When InScO$_3$ in #156 is calculated with HSE06 hybrid DFT, the calculated energy band gap is 2.4 eV.

When Ba2ScTaO6 in P4/mmm (-3.6% biaxial strain in the (001) plane, other dimensions held) is calculated with DFT (PBEsol) (remark: doubtful), the mean electronic dielectric constant ε$_∞$ is 5.152 and the directionally averaged long-wavelength refractive index is 2.270.

We ran DFT (PBE) on GaAlO$_3$ in #8 (uniaxial ε_[010] = +2%, ε$_⊥$ = 0) and found that its mean nearest-neighbor separation is 1.850 Å, its minimum first-shell distance around O is 1.793 Å and its d$_{max}$ from O to its first coordination shell is 2.103 Å.

When Ca$_2$RuO$_4$ in #64 is calculated with r2SCAN meta-GGA, the lattice parameter a is 12.52 Å, the unit-cell parameter b is 5.287 Å, the c is 5.289 Å, the ρ is 4.654 g/cm3, the mean nearest-neighbor separation is 2.069 Å and the minimum first-shell distance around O is 1.934 Å.

When Sr2TiVO6 in P4/mmm (+1.6% biaxial strain in the (100) plane, other dimensions held) is calculated with DFT (PBE), the net magnetization is 0.1 μ_B/atom.

When CSi$_2$N$_4$ in #11 is calculated with DFT (PBEsol), the ρ is 3.273 g/cm3, the mean nearest-neighbor separation is 1.576 Å, the lattice parameter a is 7.194 Å, the unit-cell parameter b is 2.757 Å, the c is 7.288 Å and the β (conventional cell) is 119.3 deg.

When ReO$_3$ in #182 is calculated with RPBE, the volume per atom is 12 Å^3/atom. As measured, ReO3 (Pm-3m) has a volume of 13.02 Å³/atom (diffraction).

When trigonal Se in P3221 (-3.6% biaxial strain in the (0001) plane) is calculated with optB88-vdW, the minimum optical phonon frequency ω$_{min}$ at the Γ point (imaginary modes negative) is 125.8 cm-1.